Calculated properties

Task: estimate the HSE06 result for HfZrP$_{2}$S$_{2}$ (Imm2).
Answer: volume 17.7 Å³/atom

Q: What does PET-OMat-S (machine-learned potential) give for rock-salt VN?
A: The volume is 8.8 Å³/atom.
Experimentally, it has a volume of 8.82 Å³/atom (293 K, diffraction).

Task: estimate the r²SCAN+rVV10 result for Cu$_{2}$HgPbS$_{4}$ (I$\bar{4}$2m) (-1% biaxial strain in the (001) plane).
Answer: volume 21.7 Å³/atom

Task: estimate the PET-OMAD-S (machine-learned potential) result for Ti$_{5}$W$_{3}$ (P4/mmm).
Answer: volume 15.9 Å³/atom